Computed values

formula, space group, theory, result, measured
CaCo4(TeO3)4Br2, C2/c, r2SCAN+U+rVV10, compression modulus 43 GPa, -
hexagonal LiScO2, "P6_3/mmc, hexagonal", r²SCAN, average volume per atom 10.0 Å³ per atom, -
orthorhombic CaLuCuS3, "Cmcm, orthorhombic", derived from DFT (r2SCAN), band gap of the r2SCAN starting point for G0W0 1.61 eV, -
Sr2SiO3Cl2, I4/m, r²SCAN, net magnetic moment μ 0.00 μB/atom, -
orthorhombic MnSc2Se2S2, "Imma, orthorhombic", r²SCAN, modulus of rigidity 26 GPa; Young's modulus 70 GPa, -
tetragonal Ni4Cd, "I4/m, tetragonal", r²SCAN, ρ_calc 9.47 g/cc; decomposition energy (negative if stable) 137 meV per atom; cohesive energy 3.81 eV atom⁻¹; electronic density of states at the Fermi level N(EF) 1.00 per eV per atom, -
BaSiO3, P21/c, r²SCAN, net magnetic moment μ 0.00 μB/atom, -
orthorhombic TiNiAs, "Pnma, orthorhombic", derived from the RPA on formation and cohesion (on r2SCAN's orbitals), negative of the RPA specific enthalpy of formation 1.256 kJ/g, -
tetragonal IrAg8, "I4/mmm, tetragonal", r²SCAN, ρ_calc 11.57 g/cc; decomposition energy (negative if stable) 165 meV per atom; cohesive energy 3.18 eV atom⁻¹; electronic density of states at the Fermi level N(EF) 0.35 per eV per atom, -
tetragonal MnFe2Al3, "P4/mmm, tetragonal", GGA-PBEsol, average volume per atom 11.8 Å³ per atom, -
B20 MnSi, -, r²SCAN, modulus of rigidity 106 GPa; Young's modulus 268 GPa, -
C14 FeBe2, "P6_3/mmc, hexagonal", r²SCAN, net magnetic moment μ 0.71 μB/atom, "net moment = 0.647 μB/atom (at 5 K, by magnetisation measurements)"